DFT results

molybdenum(IV) telluride, two-dimensional crystal
functional: GLLB-SC
computed band gap: 1.54 eV

Ti₄Ta₃VC₈ (space group C2/m), uniaxial [001] strain of -2.4%
functional: DFT-r2SCAN
volume: 10.3 Å³/atom

TaNbC₂ (space group P-6), (0001) in-plane biaxial strain of -0.8%
functional: DFT-PBEsol
density of states within about 0.4 eV of the Fermi level: 0.537 states/eV per atom
energy relative to the unstrained cell: 1.705 meV/atom
mean in-plane stress, positive in tension: -3.368 GPa

LuAuSSe (space group I41md)
functional: PET-MAD-S 1.6 (machine-learned potential)
formation energy: -1.21 eV/atom

TaPtAl2 (space group I4/mmm)
functional: DFT-PBE
formation energy: -0.31 eV/atom

Sr₂ZrTiO₆ (space group P4/mmm), at p = 15 GPa
functional: DFT-PBEsol
mean electron effective mass: 0.55 m_e

C14 Laves phase TiFe₂, (11-20) in-plane biaxial strain of -1%
functional: DFT-PBEsol
net magnetic moment: 0.36 μB/atom

cubic spinel zinc gallium oxide, uniaxial [111] strain of +1%
functional: MACE-MPA-0 (machine-learned potential)
volume: 10.9 Å³/atom

InGaO₃ (space group R-3), (0001) in-plane biaxial strain of -1%
functional: SevenNet-l3i5+D3(BJ) (machine-learned potential)
remark: without LO-TO splitting
highest zone-center phonon frequency: 643 cm-1

AuAg₂In (space group Fm-3m), at p = 6 GPa
functional: DFT-PBEsol
density of states within about 0.2 eV of the Fermi level: 0.265 states/eV per atom
mean Fermi velocity: 13.37 10⁵ m/s

WMoS₄ (space group P-3m1), (0001) in-plane biaxial strain of -1%
functional: PBE+D3(BJ)
computed smallest direct gap: 1.648 eV
experimental value: unstrained WMoS4 (alloy, P63/mmc): smallest direct gap = 1.92 eV (80 K, reflectance)

BST 50/50 (space group Amm2), uniaxial [001] strain of -0.75%
functional: DFT-PBE
remark: doubtful
hole mass (harmonic mean over directions): 1.230 m_e

Sb₂V₂P₃Cl₃ (space group Pmm2)
functional: DFT-PBEsol
volume: 21.5 Å³/atom

InSbPAs (space group Pmm2), +1.5% biaxial strain in the (010) plane
functional: PW91
remark: doubtful
mean Fermi velocity: 6.185 10⁵ m/s

CuGeO₂ (space group P4/nmm)
functional: LAK
remark: doubtful: it includes the strain energy of another functional's geometry
formation energy: -0.91 eV/atom

Al2TaNbO8 (space group Immm)
functional: MACE-MPA-0 (machine-learned potential)
lowest optical phonon at the zone centre (negative if imaginary): -77.15 cm⁻¹

Ga₃Al₃N₄Sb₂ (space group P3m1), at p = 4 GPa
functional: rev-vdW-DF2
lattice constant a: 3.108 Å
lattice constant c: 21.41 Å
density: 5.466 g/cm³
mean distance to the nearest neighbour: 2.134 Å
shortest distance from Sb to its first shell of neighbours: 2.731 Å
longest distance from Sb to its first shell of neighbours: 3.266 Å

Fe₂CoPd (space group Pmmm), ε_biax = -1.5% in the (010) plane, all other strains zero
functional: DFT-PBEsol
net magnetic moment: 1.89 μB/atom

Ge4WSnO8 (space group P2/m)
functional: MACE-MPA-0 (machine-learned potential)
remark: doubtful: it relaxed to a cell whose proportions differ from the given one's by over 8%
shear modulus (Hill average): 24.88 GPa
Young's modulus (Hill average): 66.58 GPa
Poisson's ratio (Hill average): 0.338
longitudinal speed of sound in a polycrystal: 4.299 km/s
transverse speed of sound in a polycrystal: 2.125 km/s
elastic Debye temperature: 284.7 K

CaZnSeTe (space group R3m)
functional: DFT-PBEsol
static dielectric constant: 9.1

SnZrBi₂Br₂, two-dimensional crystal
functional: DFT-PBEsol
work function: 4.33 eV

Li3Ag5O4 (space group C2/m)
functional: DFT-PBEsol
remark: without LO-TO splitting
highest zone-center phonon frequency: 851 cm-1

K2NiF4-type Sr₂HfO₄, (100) in-plane biaxial strain of +1.6%
functional: DFT-PBE
energy relative to the unstrained cell: 6.404 meV/atom
mean in-plane stress, positive in tension: 4.218 GPa

SnGeSi14 (space group Amm2)
functional: DFT-PBE
volume: 21.4 Å³/atom

Ga₂Al₃SbAs₄ (space group I-4m2)
functional: DFT-PBEsol
density: 4.429 g/cm³
mean distance to the nearest neighbour: 2.486 Å
lattice constant a: 4.086 Å
lattice constant c: 28.83 Å
mean distance from the Sb site to its 4 nearest neighbours: 2.616 Å

TaSiC₂ (space group P3m1)
functional: SevenNet-l3i5 (machine-learned potential)
volume: 12.4 Å³/atom

MgCd2HgTe4 (space group Pm), -2.25% uniaxial strain along [010], other dimensions held
functional: DFT-PBEsol
hole mass (harmonic mean over directions): 0.155 m_e
energy relative to the unstrained cell: 3.715 meV/atom
uniaxial stress, positive in tension: -1.470 GPa

Pb₃CGe₂ (space group Cm)
functional: DFT-PBEsol
density: 8.024 g/cm³
mean distance to the nearest neighbour: 2.477 Å
lattice constant a: 14.18 Å
lattice constant b: 4.172 Å
lattice constant c: 12.10 Å
β of the conventional cell: 115.8 °

SrAl₂Si₂ (space group P-3m1)
functional: DFT-PBE
density of states within about 0.2 eV of the Fermi level: 0.133 states/eV per atom

indium digermanate (space group Fd-3m)
functional: DFT-r2SCAN
hole mass (harmonic mean over directions): 1.878 m_e

TiSnF8, sheet
functional: HSEsol
computed smallest direct gap: 6.040 eV

MgCdZnSe3 (space group P3m1)
functional: DFT-PBEsol
volume: 25.6 Å³/atom